r²SCAN gives the (110) surface of zinc-blende SiGe (hydrogen-terminated film, 4.0 Å thick) a nucleus-to-nucleus film thickness excluding hydrogen atoms of 1.917 Å and a minimum pair distance r_min (H atoms omitted) of 2.378 Å.
GGA-PBEsol predicts that CsRbH2 in R-3m has a C33 of 20.64 GPa and a C44 of 10.48 GPa.
GGA-PBE gives a sheet of 3R-molybdenum(IV) selenide (2-layer slab) (remark: doubtful) a valence band maximum below the vacuum level of 5.17 eV.
GGA-PBE gives a (110) film of titanium monoaluminide (thickness ≈ 8 Å, indexed as {100} in the underlying cubic cell, Ga substituted for the outermost Al) a ⟨d_NN⟩ of 2.783 Å, an out-of-plane distance between the outermost atoms of 5.898 Å and a nearest-neighbour distance from a substitution site to the rest of the slab of 2.778 Å.
GGA-PBE gives the (11-20) surface of CuPt-type InGaAs2 (6.2 Å thick film) an electron affinity χ of 4.35 eV.
Experiment gives bulk GeTe (distorted rock salt, R3m) a band gap of 0.6 eV. GGA-PBEsol gives the (11-20) surface of α-germanium(II) telluride in R3m (8.3 Å thick film) a calculated band gap of 0.51 eV.
In experiments on WSi2 (I4/mmm), the work function is 4.7 eV (approximate mid-value of reported values). optB88-vdW predicts that the (11-20) surface of hexagonal tungsten silicide in P6222 (7.6 Å thick film) has an electron work function of 4.82 eV.
GGA-PBEsol gives a Sn dopant on an As site (Sn_{As}) (next to 3 Ga and 1 In) in InGaPAs in P3m1 (Sn doping level: 12.5%) a unit cell dimension a of 4.072 Å, a c lattice constant of 13.56 Å, an average distance from the dopant site to its 4 nearest neighbors of 2.619 Å and a per-atom volume change ΔV/V_0 of 1.239 %.
GGA-PBE predicts that a neutral vacancy on the O sublattice (V_{O}) (site 6 of 6) in BaPbS2O8 in Pmc21 (24-atom supercell, elemental reference states) has an energy of formation of 2.58 eV.
GGA-PBEsol gives a (110) film of NiAl (about 12 Å thick) an electron work function of 4.85 eV.
PET-OMat-S (machine-learned potential) predicts that PtNi2 in Immm has a V/N of 12.5 Å³/atom.
PBE+D3(BJ) gives a sheet of Ge5SiAsP5 in Cm (1 layer) (remark: doubtful) an electron affinity χ of 4.08 eV.